TaNbCo4 [P63mc] | r²SCAN | unit cell dimension a: 4.784 Å | lattice parameter c: 7.862 Å | density: 10.86 g/cm3 | average nearest-neighbor distance ⟨dNN⟩: 2.507 Å
SnAlCuSe4 [Imma] | WC (remark: doubtful: the gap is so narrow that the bands may be crossed or inverted) | calculated smallest valence-to-conduction band gap at the same k-point: 0.207 eV
ordered Sc0.8In0.2N [I4/m] | MACE-MPA-0 (machine-learned potential) | volume per atom: 11.7 A^3/atom
K2TeBrCl5 [I4mm], [100] axis strained uniaxially by -1.2% | B3PW91 | calculated smallest valence-to-conduction band gap at the same k-point: 3.733 eV
C3H8ClNO4 [P2_1/c], at a pressure of 4 GPa | r²SCAN+D3(BJ)-ATM | conduction-band effective mass: 1.40 m_e
Ga2SiSe [I-42d] | HSE06 | volume per atom: 23.2 A^3/atom
AgCu [R-3m] | MACE-MPA-0 (machine-learned potential) | VRH shear modulus G: 34.65 GPa | VRH Young's modulus: 93.49 GPa | elastic stiffness constant C11: 163.5 GPa | elastic stiffness constant C12: 81.18 GPa | elastic stiffness constant C13: 67.88 GPa | elastic stiffness constant C33: 167.5 GPa
V2Ta3Nb2C7 [R3m], +1.6% uniaxial strain along [0001] | r²SCAN | unit cell dimension a: 3.105 Å | lattice parameter c: 53.71 Å | density: 10.16 g/cm3 | average nearest-neighbor distance ⟨dNN⟩: 2.186 Å | shortest V–neighbor distance in the first coordination shell: 2.128 Å | distance from vanadium to the furthest atom in its first coordination sphere: 2.167 Å
carbon dioxide [Pnma] | r²SCAN+D3(BJ) | conduction-band effective mass: 0.76 m_e
Sb4S3 [R-3m], (0001) biaxial strain, ε = -0.5% | r²SCAN+D3(BJ) | volume per atom: 26.2 A^3/atom
elemental ruthenium [Pm-3n] | r²SCAN | volume per atom: 13.9 A^3/atom [measured: Ru (P63/mmc): volume = 13.57 Å³/atom (diffraction)]
Hf3TeSeS4, 2D sheet | r²SCAN | reciprocal of the direction-averaged inverse hole effective mass: 0.266 m_e